Calculated properties

Calculations on the (100) surface of BaAg2Al2 (space group P4/nmm) (9.2 Å film) with r2SCAN+SOC yield an electronic density of states near the Fermi level (within about 0.2 eV) of 0.623 states/eV per atom.
Calculations on a substitutional Hf impurity at the Ta site (Hf_{Ta}) (site 2 of 2) in TaSi2C3 (space group Cm, No. 8) (1 out of 6) with optB88-vdW yield an electronic density of states near the Fermi level (within about 0.4 eV) of 0.244 states/eV per atom.
With PBEsol, we obtain for ThCo2P2 (space group P4/nmm) a lattice parameter a of 3.979 Å, a lattice constant c of 9.025 Å, a ρ of 9.575 g/cc, a mean NN distance of 2.417 Å and a smallest interatomic separation of 2.228 Å.
Calculations on a TaCo6Al5(010) slab (space group Cmmm, No. 65) (18.3 Å slab) with HSE06 (remark: doubtful: it includes the strain energy of another functional's geometry) yield a surface energy γ of 1.98 J/m2.
Calculations on lithium sulfide (space group Pnma, No. 62) with PBEsol yield an atomic volume of 14.0 Å^3/atom. Measurements on Li2S (Fm-3m) find a volume of 15.62 Å³/atom (diffraction).
With r2SCAN, we obtain for a LaCoPdSb2(110) slab (space group P4/nmm, No. 129) (6.8 Å slab) a mean NN distance of 2.649 Å, a film thickness measured between the outermost atomic centers of 4.995 Å and a smallest interatomic separation of 2.424 Å.
With PBEsol, we obtain for a neutral As-on-Al antisite in In3AlAs3Sb (space group Pm) (32-atom cell, from the pure elements) a formation energy E_f of 1.68 eV.
Calculations on a HPbOI(010) slab (space group Pnma, No. 62) (6.3 Å slab) with r2SCAN+rVV10 yield a CBM depth below vacuum of 2.38 eV.
With PBEsol, we obtain for a substitutional Al impurity at the Mg site (Al_{Mg}) in MgVO3 (space group Cmcm, No. 63) (1 out of 6) (remark: doubtful: the moment doesn't fit the electron count, so bands are partly filled on this k-mesh) a total magnetic moment per cell of 6.85 μ_B and a maximum atom-resolved spin moment of 1.069 μ_B.
Calculations on the (10-11) surface of Ca3N2 (space group P-3m1) (8.9 Å film) with r2SCAN yield a CBM depth below vacuum of 1.36 eV.
With r2SCAN+rVV10, we obtain for an ordered Ga0.5Al0.5P0.5Sb0.5(010) slab (space group Cm, No. 8) (10.2 Å slab) a surface energy γ of 0.70 J/m2.
With N12, we obtain for Ba2IrCuS5O (space group Cm, No. 8) a calculated band gap Eg of 0.00 eV.
Calculations on a triclinic copper tungstate(110) slab (space group P-1, No. 2) (6.9 Å slab) with HISS (remark: not the ground state; doubtful: this k-mesh is coarse for a metal) yield a CBM depth below vacuum of 4.78 eV.
With rVV10, we obtain for a substitutional I impurity at the Te site (I_{Te}) (site 3 of 5) in ordered Sb2Se0.5Te2.5 (space group Cm, No. 8) (1 out of 15) (remark: doubtful) a ΔE_sub of -0.43 eV.
Calculations on a sheet of RhPoBr (space group C2/m) (1 layer) with HSE06+D3 yield a CBM depth below vacuum of 3.73 eV.
Calculations on 1T-PtS2 (space group P-3m1) with HSE06+D3(BJ) yield a calculated band gap Eg of 0.62 eV. In experiments on it, the band gap is 0.7 eV (powder, quoted from Hulliger).
Calculations on a scandium aluminate(010) slab (space group P2_1/m, No. 11) (9.7 Å slab) with HSE12s yield a calculated band gap Eg of 5.12 eV.
With PET-OMat-S (machine-learned potential), we obtain for a neutral Rh antisite on the Ru site (Rh_{Ru}) in RuRh2Al3 (space group P4/mmm, No. 123) (vs. pure elements, 24 atoms/cell) a formation energy E_f of -0.98 eV.
With PBEsol, we obtain for Sr3CaRh2Ag2N2 (space group Fmmm) an aggregate compressional wave velocity VP of 4.548 km s⁻¹, a polycrystalline shear wave velocity of 2.515 km s⁻¹ and an elastic-constant Debye temperature TD of 303.3 K.
Calculations on a FeSbSe(010) slab (space group P2_1/c, No. 14) (12.1 Å slab) with v2-sregTM yield a CBM depth below vacuum of 4.60 eV.
Calculations on a neutral Cu antisite on the Mg site (Cu_{Mg}) (next to 1 Cu, 12 Mg and 1 Y) in Mg11YCu (space group C2/m, No. 12) (vs. pure elements, 52 atoms/cell) with r2SCAN yield a formation energy E_f of 0.56 eV.
Calculations on Cu substituting for Zn in BaIrZnIn (space group R3m) (1 in 8) with r2SCAN yield a ΔE_sub of 0.59 eV.
With HSE06, we obtain for a Rb2SrSnTe4(001) slab (space group I-42m, No. 121) (19.9 Å slab) a mean NN distance of 3.045 Å, a film thickness measured between the outermost atomic centers of 19.34 Å and a smallest interatomic separation of 2.752 Å.
With PBEsol, we obtain for CsRbNiCl5 (space group Imm2, No. 44) a formation enthalpy of -1.34 eV atom⁻¹.